Calculated properties

formula; symmetry; case; expt.; functional; atomic volume [Å3/atom]
orthorhombic LaNiB3O7; No. 67; -; -; r²SCAN+U+rVV10; 9
rock-salt HfN; Fm-3m; -; volume = 11.53 Å³/atom (diffraction); revTPSS; 12
trigonal Sc15RhC8; No. 156; -; -; r²SCAN; 18
triclinic CaBi6V4O20; No. 2; -; -; r²SCAN+U; 15
tetragonal Mn2Ni; No. 139; spin polarisation off; -; r²SCAN; 11
orthorhombic HfGe; No. 62; -; -; r²SCAN; 18
delafossite CuFeO2; R-3m; -; volume = 11.41 Å³/atom (diffraction); r²SCANh; 11
cubic Na2MoO4 (sodium molybdate); No. 227; -; volume = 13.50 Å³/atom (298 K, diffraction); r²SCAN; 13